Calculations on Y2FeAlO6 (space group Fm-3m, cubic) with PET-OMat-S (machine-learned potential) yield a mean atomic volume of 10.5 A^3/atom.

With optB88-vdW, we obtain for rock salt titanium nitride a mean atomic volume of 9.6 A^3/atom. Experiment gives TiN (Fm-3m) a volume of 9.51 Å³/atom (diffraction).

Calculations on MoPt2-type VNi2 with PBEsol yield a mean atomic volume of 11.0 A^3/atom. As measured, VNi2 (Immm) has a volume of 11.57 Å³/atom (diffraction).

With PBE+D3(BJ), we obtain for Sn3C2Ge (space group P3m1) a mean atomic volume of 20.1 A^3/atom.

With PET-OMat-S+D3(BJ) (machine-learned potential), we obtain for Cu2HgSiTe4 (space group Ama2, orthorhombic) a mean atomic volume of 27.5 A^3/atom.

Calculations on LuOs2Si2 (space group I4/mmm, tetragonal) (-1.5% (100) biaxial strain) with PET-OMat-S (machine-learned potential) yield a mean atomic volume of 16.2 A^3/atom.

With MACE-MPA-0 (machine-learned potential), we obtain for potassium hexafluoromolybdate(III) (space group Fm-3m, cubic) (external pressure of 15 GPa) a mean atomic volume of 15.3 A^3/atom.

With SevenNet-l3i5 (machine-learned potential), we obtain for BaAl2ZrO6 (space group R32, rhombohedral) a mean atomic volume of 11.1 A^3/atom.

Calculations on Sr2ZrSnO6 (space group P4/mmm) (at 9 GPa) with PET-OMat-S (machine-learned potential) yield a mean atomic volume of 13.5 A^3/atom.

With PBE, we obtain for FePtNi2 (space group P2/m) a mean atomic volume of 12.6 A^3/atom.

With LDA, we obtain for ordered TiSi0.5Ge0.5O4 (space group Imm2, orthorhombic) (-3% (001) biaxial strain) a mean atomic volume of 8.9 A^3/atom.

Calculations on ordered Cd0.5Zn0.5S (space group I-42d, tetragonal) with MACE-MPA-0 (machine-learned potential) yield a mean atomic volume of 23.0 A^3/atom.